C₂HgN₂S₂ (space group C2/m), external pressure of 2 GPa by PET-OMAD-S+D3(BJ) (machine-learned potential) (remark: without LO-TO splitting) → highest zone-center phonon frequency 2086 cm⁻¹ [observed: C2HgN2S2 (C2/m) at ambient pressure: highest zone-centre phonon 2112 cm⁻¹ (Raman spectroscopy)]
Ba₂Mg₂Bi₂O (space group P6₃/mmc) by r2SCAN meta-GGA (remark: without LO-TO splitting) → highest zone-center phonon frequency 653 cm⁻¹
Zn₃SSeTe (space group Cm), [001], [010] shear strain component = +3.38% by r2SCAN+D3(BJ)-ATM (remark: without LO-TO splitting) → highest zone-center phonon frequency 306 cm⁻¹
ZrSnPtS₆ (space group Cm) by r2SCAN+D3(BJ) (remark: without LO-TO splitting) → highest zone-center phonon frequency 371 cm⁻¹
Na2AsPS4 (space group P1), +2% uniaxial strain along [001] by r2SCAN meta-GGA (remark: without LO-TO splitting) → highest zone-center phonon frequency 509 cm⁻¹
Na7SbO6 (space group R3) by r2SCAN meta-GGA (remark: without LO-TO splitting) → highest zone-center phonon frequency 597 cm⁻¹
Ge₂S₃Te (space group Pm), at the lattice parameters of Hf₂S₃Te by rVV10 (remark: without LO-TO splitting) → highest zone-center phonon frequency 295 cm⁻¹
Hf₄IrAu (space group P4/mmm) by PET-OMat-S (machine-learned potential) (remark: without LO-TO splitting) → highest zone-center phonon frequency 172 cm⁻¹
CSe (space group Pnma), at 0.5 GPa by HSE06+D3 (remark: without LO-TO splitting) → highest zone-center phonon frequency 1103 cm⁻¹
alpha-PbO2-type GeO2 (space group Pbcn), +0.75% biaxial strain in the (001) plane by r2SCAN meta-GGA (remark: without LO-TO splitting) → highest zone-center phonon frequency 806 cm⁻¹ [observed: unstrained GeO2 (rutile-type, P42/mnm): highest zone-centre phonon 873 cm⁻¹ (300 K, micro-Raman spectroscopy)]
Heusler YPd₂Sn by DFT (PBEsol) (remark: doubtful: differences from other cells or methods may come from unequal k-meshes, smearings or other settings; without LO-TO splitting) → highest zone-center phonon frequency 174 cm⁻¹
Al₃Ga₂PAs₄ (space group Imm2), external pressure of 2 GPa by N12 (remark: without LO-TO splitting) → highest zone-center phonon frequency 437 cm⁻¹
Sn7S5SeTe (space group R3m), on the lattice of Pb7S5SeTe by MACE-MPA-0 (machine-learned potential) (remark: without LO-TO splitting) → highest zone-center phonon frequency 226 cm⁻¹
SrZnSb (space group C2/m) by r2SCAN meta-GGA (remark: without LO-TO splitting) → highest zone-center phonon frequency 183 cm⁻¹
Sr3VPO8 (space group R3m) by HSE06 hybrid DFT (remark: without LO-TO splitting) → highest zone-center phonon frequency 1055 cm⁻¹
CdI2-type tin diselenide, +3% [11-20] uniaxial strain by DFT-LDA (remark: without LO-TO splitting) → highest zone-center phonon frequency 238 cm⁻¹
ScZrCoZn (space group P4mm), [001], [100] shear strain component = +3% by PET-OMat-S (machine-learned potential) (remark: without LO-TO splitting) → highest zone-center phonon frequency 235 cm⁻¹
GaBP2 (space group P3m1), -3% biaxial strain in the (0001) plane by DFT (PBEsol) (remark: without LO-TO splitting) → highest zone-center phonon frequency 728 cm⁻¹
Mg₂Si₃GeO₁₀ (space group P-1) by r2SCAN meta-GGA (remark: without LO-TO splitting) → highest zone-center phonon frequency 1048 cm⁻¹
RaMgPH (space group P3m1), +0.5% (0001) biaxial strain by HSE06 hybrid DFT (remark: without LO-TO splitting) → highest zone-center phonon frequency 1014 cm⁻¹
Cs₂ThBr₅I (space group I4mm), -0.8% [100] uniaxial strain by PBE0 (remark: without LO-TO splitting) → highest zone-center phonon frequency 187 cm⁻¹
Zr₂PdN (space group R-3m) by DFT (PBEsol) (remark: without LO-TO splitting) → highest zone-center phonon frequency 522 cm⁻¹
magnesium aluminate spinel by r2SCAN meta-GGA (remark: without LO-TO splitting) → highest zone-center phonon frequency 776 cm⁻¹ [observed: highest zone-centre phonon 768 cm⁻¹ (cubic spinel, single crystal, confocal Raman)]
YCoH6 (space group R-3m) by rVV10 (remark: without LO-TO splitting) → highest zone-center phonon frequency 1962 cm⁻¹